Calculated properties

## tetradymite-type Sb2SeTe2 (space group R-3m), +3% biaxial strain in the (0001) plane
r2SCAN+rVV10 results
elastic strain energy: 13.36 meV atom⁻¹
mean in-plane stress (negative in compression): 2.239 GPa

## Al2AsSb (space group R3m, #160), under biaxial strain of -1% in the (11-20) plane
DFT (PBE) results
a-axis length: 4.202 angstrom
c-axis length: 20.54 angstrom
density: 3.944 g/cm^3
mean distance to the closest neighbouring atom: 2.525 angstrom
shortest Sb–neighbor distance in the first coordination shell: 2.618 angstrom
maximum distance from Sb to its first-shell neighbors: 2.664 angstrom

## W3NbS8 (space group P-6m2), +3% biaxial strain in the (0001) plane, other dimensions held
PBE+D3(BJ) results
mean distance to the closest neighbouring atom: 2.443 angstrom
shortest W–neighbor distance in the first coordination shell: 2.436 angstrom
maximum distance from W to its first-shell neighbors: 2.437 angstrom

## MoB2 (molybdenum diboride) (space group P6_3/mmc, #194)
PET-OMat-S (machine-learned potential) results
mean atomic volume: 9.2 Å³ per atom
lab value: MoB2 (P6/mmm): volume 8.14 Å³/atom (diffraction)

## HgCdTe2 (space group P3m1, #156), -3% strain applied along the [11-20] axis
PBEsol+D3 results
calculated lowest direct bandgap: 0.230 eV

## Ga2MoB2 (space group Imm2, #44)
PET-OMat-S (machine-learned potential) results
lowest ω_opt(Γ) (< 0 if imaginary): 116.5 cm⁻¹

## CsCl-type MgPd (space group Pm-3m)
EAM (force field) results
remark: without LO-TO splitting
highest optical phonon frequency at Γ: 279 cm⁻¹

## antiperovskite AlMn3C, using the Mn3GaC cell parameters
WC results
calculated band gap Eg: 0.00 eV